Calculated properties

According to PBEsol, a two-dimensional (2D) nanosheet of zirconium(IV) selenide (uniaxial strain of +1.2% parallel to the shortest primitive vector) has a lowest zone-center optical phonon frequency (negative if imaginary) of 102.7 1/cm.
According to r²SCAN+SOC, cubic CsSnBr3 (space group Pm-3m) has a theoretical E_gap of 0.35 eV.
At the vdW-DF-cx level, AgC12 (space group #191) (remark: doubtful: it relaxed to a cell whose proportions differ from the given one's by over 8%) shows a theoretical E_gap of 0.00 eV.
At the PET-MAD-S 1.6 (machine-learned potential) level, Ti3AlB2 (space group P63/mmc) shows a K0 of 117 GPa.
According to LDA (VWN), ZrTaN2 (space group #164) has a density of electronic states g(E) within roughly 0.2 eV on either side of the Fermi level of 0.408 states/eV per atom and an average vF of 4.926 10⁵ m/s.
According to PBE, SrCaZr2O6 (space group #123) has a lowest zone-center optical phonon frequency (negative if imaginary) of -149.7 1/cm.
In experiments on Cu3As (P-3c1), the volume is 13.48 Å³/atom (diffraction). According to PBEsol, copper(I) arsenide (space group #194) has a volume of 13.5 Å³/atom.
At the SevenNet-l3i5 (machine-learned potential) level, TiMoN (space group #156) shows a volume of 12.0 Å³/atom.
At the r²SCAN level, Mg5ZnSe6 (space group Cmmm) shows a directional harmonic mean hole mass ⟨1/mh*⟩⁻¹ of 0.513 m_e.
According to r²SCAN, ordered Mg0.4Zn0.6O (space group #8) (biaxially strained by -1.5% in the (001) plane, cell otherwise fixed) (remark: doubtful) has a directional harmonic mean hole mass ⟨1/mh*⟩⁻¹ of 0.860 m_e.
As measured, unstrained TiN (Fm-3m) has a density of 5.43 g/cm³ (theoretical (fully dense) value). At the PBEsol level, rock-salt titanium(III) nitride (uniaxial [001] strain of +1.6%) shows a mass density of 5.461 g/cm³, an average distance from each atom to its closest neighbor of 2.098 Å, a minimum first-shell distance around Ti of 2.098 Å, a d_max from Ti to its first coordination shell of 2.137 Å and a mean transverse strain ε_trans of -0.233 %.
At the PBEsol level, InB5N6 (space group #8) shows an electron band mass of 0.65 m_e.
Experiment gives unstrained Ta (Im-3m) a volume of 18.01 Å³/atom (diffraction). According to PBEsol, elemental tantalum (space group #229) (under biaxial strain of +4.5% in the (110) plane) has a volume of 18.4 Å³/atom.
At the PBE level, VC (space group Fm-3m) (on the lattice of TaC) shows an average distance from each atom to its closest neighbor of 2.238 Å and a mean distance between the vanadium site and the 6 closest atoms of 2.238 Å.
According to HSE06@PBE, Ge2SiN4 (space group #11) has a theoretical direct gap Eg,dir of 4.686 eV.
At the RPBE level, a two-dimensional (2D) nanosheet of ZrSSe shows an ionization potential (IP) of 5.89 eV.
At the PBE+D3 level, InGa3Se4 (space group P3m1) (-0.75% uniaxial strain along [11-20]) shows a theoretical direct gap Eg,dir of 0.568 eV.
At the rev-vdW-DF2 level, SnGe4STe4 (space group #160) (under biaxial strain of +0.8% in the (0001) plane) shows a strain energy of 0.874 meV per atom and an average in-plane stress (σxx + σyy)/2 (tensile > 0) of 0.682 GPa.
At the PBEsol level, dilithium peroxide (space group #131) (constrained to the AgO lattice) shows an average distance from each atom to its closest neighbor of 2.116 Å and a mean distance between the lithium site and the 4 closest atoms of 2.116 Å.
According to PBEsol, Hf3W3Ti2C4 (space group #156) has a mass density of 12.41 g/cm³, an average distance from each atom to its closest neighbor of 2.308 Å, a lattice parameter a of 3.105 Å, a lattice constant c of 19.72 Å and a mean distance between the titanium site and the 12 closest atoms of 3.058 Å.
At the PBE level, GeZr2O6 (space group #21) (remark: doubtful) shows a heat of formation of -2.68 eV per atom.
When SiO2 (P1) is measured, the density is 2.281 g/cm³ (α-tridymite, triclinic (pseudo-orthorhombic)). At the PBEsol level, silicon(IV) oxide (space group #1) shows a lattice parameter a of 4.938 Å, a unit cell dimension b of 7.111 Å, a lattice constant c of 7.119 Å, a mass density of 1.927 g/cm³, an average distance from each atom to its closest neighbor of 1.622 Å and a d_min(Si–any atom) of 1.611 Å.
At the HSE06@PBE level, YLuO3 (space group #156) (under biaxial strain of +2% in the (11-20) plane) shows a theoretical E_gap of 5.73 eV.
At the PBE level, Ni3IrGe2Si2 (space group #107) (uniaxial [110] strain of -1%) shows a density of electronic states g(E) within roughly 0.2 eV on either side of the Fermi level of 0.230 states/eV per atom, a strain energy of -0.018 meV per atom and an applied uniaxial stress (σ > 0 for tension) of -0.154 GPa.
According to PBEsol, Cd2InGa3O8 (space group #166) (under biaxial strain of -1.2% in the (0001) plane) has a lattice parameter a of 6.059 Å, a lattice constant c of 15.69 Å, a mass density of 6.757 g/cm³, an average distance from each atom to its closest neighbor of 2.037 Å, a minimum first-shell distance around Cd of 2.147 Å and a d_max from Cd to its first coordination shell of 2.165 Å.
At the PBEsol level, ordered Sn0.5Ge0.5 (space group #156) (under biaxial strain of +1% in the (0001) plane) shows a strain energy of 1.825 meV per atom and an average in-plane stress (σxx + σyy)/2 (tensile > 0) of 1.076 GPa.
At the HSE06@PBE level, CdMg7S6Te2 (space group #156) shows a theoretical E_gap of 1.54 eV.
At the PBEsol level, O3-sodium chromium oxide (uniaxial [1-100] strain of -2%) (remark: not the ground state) shows a lowest zone-center optical phonon frequency (negative if imaginary) of 186.0 1/cm.
According to LDA, PtPdSe2S2 (space group #14) (biaxially strained by +1.6% in the (001) plane, cell otherwise fixed) (remark: doubtful: the k-points may have missed a band edge, or a crossing of bands) has an electron band mass of 0.83 m_e.
At the PBEsol level, a sheet of AlOCl (on the lattice of VOCl) shows an EA of 2.80 eV.
According to LDA, Si2C3 (space group I-4m2) has a volume of 9.1 Å³/atom.
At the HSE06@PBE level, a two-dimensional (2D) nanosheet of hafnium nitride bromide shows an ionization potential (IP) of 6.85 eV.